Calculated properties

Q: What does GFN1-xTB (tight binding) give for BeTe (F-43m) (-0.8% biaxial strain in the (001) plane)?
A: The strain-induced change in total energy is 1.309 meV per atom and the half-trace of the in-plane stress tensor (compression negative) is -1.245 GPa.

Q: What does PBEsol give for alpha-magnesium hydride (uniaxial [110] strain of +1%) (remark: doubtful)?
A: The average strain perpendicular to the loading direction is -0.071 %.

In the lab, Ta (Im-3m) shows a = 3.298 Å (bcc, 298 K, X-ray diffraction) and a density of 16.6 g/cm³ (cubic).
Task: estimate the PBEsol result for Ta (tantalum) (Im$\bar{3}$m).
Answer: lattice parameter a 3.282 Å, mass density 17.00 g/cm3, average nearest-neighbor distance 2.842 Å, shortest center-to-vertex distance in the Ta coordination polyhedron 2.842 Å and distance from tantalum to the furthest atom in its first coordination sphere 2.842 Å

In experiments on TaC (Fm-3m), the bulk modulus is 330 GPa (298 K, isothermal).
Task: estimate the PET-OMAD-S (machine-learned potential) result for WC-type tantalum carbide.
Answer: bulk modulus B 271 GPa

Q: What does PET-OMAD-S (machine-learned potential) give for WC-type NbN (P-6m2) (+2% biaxial strain in the (11-20) plane, other dimensions held)?
A: The strain-induced change in total energy is 19.27 meV per atom and the half-trace of the in-plane stress tensor (compression negative) is 13.80 GPa.

Q: What does SevenNet-0 (machine-learned potential) give for Si$_2$TaZr (R$\bar{3}$m) (remark: doubtful: it relaxed to a cell whose proportions differ from the given one's by over 8%)?
A: The bulk modulus B is 149 GPa.

Q: What does TPSS give for N$_2$Sr$_2$Zn (I4/mmm)?
A: The average electron effective mass is 0.31 m0.

Q: What does PBEsol give for hexagonal tungsten carbide (+2.4% strain along the [0001] axis, no transverse cell relaxation)?
A: The average nearest-neighbor distance is 2.213 Å, the shortest center-to-vertex distance in the C coordination polyhedron is 2.213 Å and the distance from carbon to the furthest atom in its first coordination sphere is 2.213 Å.

Task: estimate the PBEsol result for ordered Cd$_{0.5}$Zn$_{0.5}$S (P$\bar{4}$m2).
Answer: average electron effective mass 0.14 m0

When ZnO (P63mc) is measured, the band gap is 3.37 eV (wurtzite).
Q: What does PBE give for wurtzite zinc oxide (P6$_3$mc)?
A: The calculated direct gap E$_g$,dir is 0.801 eV.

Task: estimate the PBE+D3(BJ) result for CdCl2 (R-3m) (-1.2% biaxial strain in the (0001) plane) (remark: without LO-TO splitting).
Answer: highest Γ-point phonon frequency 228 cm-1

In experiments on PdTe2 (P-3m1), the resistivity is 36.8 μΩ cm (CdI2-type trigonal, single crystal, in the basal plane, 300 K, four-probe resistivity), the resistivity is 23 μΩ cm (single crystal, 295 K, electrical transport) and the electron–phonon coupling constant is 0.59 (polycrystal, by McMillan's formula, McMillan formula with mu* = 0.13).
Q: What does r2SCAN give for 1T-palladium ditelluride?
A: The lowest zone-center optical phonon frequency (negative if imaginary) is 75.27 cm-1, the ρ$_{ph}$(300 K) in the ab plane is 22.45 uOhm cm, the phonon-limited resistivity along the c axis at 300 K is 26.82 uOhm cm, the electron-phonon coupling constant λ is 0.558 and the mean free path l$_e$ of conduction electrons at 300 K is 6.772 nm.

Q: What does r2SCAN+D3(BJ) give for AlGaO$_3$ (R3m) ((0001) biaxial strain, ε = +1%)?
A: The harmonic mean of the directional hole effective masses is 0.838 m0, the strain-induced change in total energy is -0.305 meV per atom and the half-trace of the in-plane stress tensor (compression negative) is -0.917 GPa.

Task: estimate the r2SCAN result for As$_2$CaPd$_2$ (I4/mmm).
Answer: V/N 19.0 A^3/atom

Task: estimate the PBEsol result for famatinite-type In$_{0.25}$Ga$_{0.75}$N.
Answer: harmonic mean of the directional hole effective masses 0.264 m0

Task: estimate the MACE-MPA-0 (machine-learned potential) result for B2 CuSc (Pm$\bar{3}$m).
Answer: bulk modulus B 79 GPa